Computed values

With r2SCAN meta-GGA, we obtain for the (001) surface of YTiSi in P4/nmm a vacuum work function of 2.8 eV.
With r2SCAN meta-GGA, we obtain for the (10-2) surface of MnFeGe2 in P21 a vacuum work function of 4.3 eV.
Calculations on a (11-3)-oriented monoclinic Mn4Al5 surface in C2/m with r2SCAN meta-GGA yield a vacuum work function of 4.5 eV.
With r2SCAN meta-GGA, we obtain for a (010)-oriented orthorhombic Y3Cu2 surface in Cmmm a vacuum work function of 2.9 eV.
Calculations on a (111)-oriented Ir surface with r2SCAN meta-GGA yield a vacuum work function of 5.5 eV. When the (111) surface of Ir (Fm-3m) is measured, the work function is 5.76 eV (fcc, (111) face, listed as experimental).
Calculations on the (100) surface of Fe5Ga2Si in I4/mmm with r2SCAN meta-GGA yield a vacuum work function of 4.6 eV.
Calculations on a (110)-oriented cubic MgRh2Si surface in Fm-3m with r2SCAN meta-GGA yield a vacuum work function of 4.4 eV.
Calculations on the (211) surface of A15 Ti3Ir in Pm-3n with r2SCAN meta-GGA yield a vacuum work function of 3.8 eV.
Calculations on a (210)-oriented tetragonal Ta4NiGa surface in P4/nbm (nonmagnetic calculation) with r2SCAN meta-GGA yield a vacuum work function of 4.0 eV.
Calculations on a (102)-oriented orthorhombic LiPrGe2 surface in Pnma with r2SCAN meta-GGA yield a vacuum work function of 2.5 eV.
Calculations on a (10-17)-oriented rhombohedral Fe5Ni2 surface in R-3m with r2SCAN meta-GGA yield a vacuum work function of 4.8 eV.
Calculations on a (114)-oriented tetragonal HfVGe surface in I4/mmm with DFT (PBEsol) yield a vacuum work function of 4.0 eV.